First-principles data

[HSEsol] AgSbS2 (001) surface (space group P2/c), t_film = 16.2 Å: computed band gap = 1.45 eV; vs experiment: bulk AgSbS2 (miargyrite, monoclinic, Cc): band gap = 1.72 eV (powder, diffuse reflectance spectroscopy)
[HSEsol] Co3Ni8 (100) surface (space group C2/m), t_film = 3.8 Å: computed band gap = 0.00 eV
[HSE06] CrFeSb4 (space group P2/m): computed band gap = 0.00 eV
[SCAN] MoAs (space group P-6m2): computed band gap = 0.00 eV
[PBE0] Sr2Pb2Sb2O (space group I4mm): computed band gap = 1.17 eV
[HSE12s] V2MoS6 (space group C2/m), isolated sheet, 2-layer slab: computed band gap = 0.00 eV
[LDA] AuBiTe, (001) thin film, approximately 10 Å thick, indexed in the unit cell of the ordered structure: computed band gap = 0.00 eV
[HSE06] Hf2PdSi2 (100) surface (space group Immm), t_film = 5.7 Å: computed band gap = 0.00 eV
[evGW0@r2SCAN] rhombohedral Ba2BiSbO6: computed band gap = 3.21 eV
[MS-PBEl] Hf2RuGe2 (100) surface (space group P4/mbm), t_film = 9.6 Å: computed band gap = 0.00 eV
[HSE06] Cd2Zn3STe4 (space group R3m): computed band gap = 1.05 eV
[mBJ] La2Si2O7 (space group C2/m): computed band gap = 4.93 eV
[HSE06] Cd3S2Te (space group P3m1), (11-20) surface, 4.3 Å film: computed band gap = 2.96 eV
[HSE06] Sc3Zn4Al2 (space group C2/m): computed band gap = 0.00 eV
[HSE03] InRhO3 (001) surface (space group Pnma), t_film = 5.3 Å: computed band gap = 1.63 eV
[vdW-DF3-opt2] β-MoB (space group Cmcm): computed band gap = 0.00 eV; vs experiment: band gap = 0 eV (β, metallic, no gap)
[PBEsol+DMFT] CoNi2Cu (110) surface (space group P4/mmm), t_film = 7.0 Å: computed band gap = 0.00 eV
[HSEsol+SOC] RbLi2InCl6 (11-20) surface (space group R-3), t_film = 9.6 Å: computed band gap = 4.68 eV
[HISS] MgSc3Au2 (110) surface (space group P4/mmm), t_film = 9.7 Å: computed band gap = 0.00 eV
[HISS] Fe4Ni5 (space group I4/mmm): computed band gap = 0.00 eV
[r2SCAN] MnCo5 (110) surface (space group P4/mmm), t_film = 6.9 Å: computed band gap = 0.00 eV
[HSE12s] YB4 (space group P4/mbm): computed band gap = 0.00 eV; vs experiment: band gap = 0 eV (tetragonal, a metal, no gap)
[SCAN] CuAlTe2 (space group P3m1): computed band gap = 0.00 eV; vs experiment: CuAlTe2 (I-42d): band gap = 2.06 eV
[HISS] Pd3Cu2Sb (space group P2/m): computed band gap = 0.00 eV